Simulation summary

Within vdW-DF-C09, Sn<sub>3</sub>Ge<sub>3</sub>N<sub>8</sub> [R3, no. 146] is found to have a V/N of 13 Å^3/atom.
Within GFN1-xTB (tight binding), nevskite (BiSe) [P-3m1] (+1.6% biaxial strain in the (0001) plane) is found to have a V/N of 27 Å^3/atom. When unstrained BiSe (Fm-3m) is measured, the volume is 26.87 Å³/atom (diffraction).
Within PBEsol, CrTiHfN<sub>3</sub> [Imm2, no. 44] (+1% isotropic strain within the (001) plane) is found to have a V/N of 10 Å^3/atom.
Sn<sub>4</sub>S<sub>7</sub>Se [R3m, no. 160] was studied in PBEsol, where its V/N equals 23 Å^3/atom.
Within PET-OMat-S (machine-learned potential), delta-WN (uniaxially strained by +0.5% along [1-100]) is found to have a V/N of 10 Å^3/atom. When unstrained WN (P-6m2) is measured, the volume is 10.23 Å³/atom (diffraction).
Within PET-OMat-S (machine-learned potential), Ga<sub>4</sub>SbAs<sub>3</sub> [P3m1, no. 156] is found to have a V/N of 25 Å^3/atom.
MgZnTe<sub>2</sub> [P-4m2, no. 115] was studied in PBEsol, where its V/N equals 30 Å^3/atom.
Within PET-OMAD-S (machine-learned potential), NaCu<sub>4</sub>Se<sub>3</sub> [P4/mmm, no. 123] is found to have a V/N of 18 Å^3/atom.
Within PBEsol, CrMoN2 [P63/mmc] (remark: doubtful) is found to have a V/N of 9 Å^3/atom.
Ge3Sn [P-3m1] (-1.6% biaxial strain in the (0001) plane) was studied in PBE, where its V/N equals 26 Å^3/atom.
Within SevenNet-l3i5 (machine-learned potential), Ga<sub>2</sub>AlAs<sub>3</sub> [I-4m2, no. 119] is found to have a V/N of 24 Å^3/atom.
rhombohedral BaTiO<sub>3</sub> was studied in PBE, where its V/N equals 13 Å^3/atom. Measurements on it find a volume of 12.84 Å³/atom (diffraction).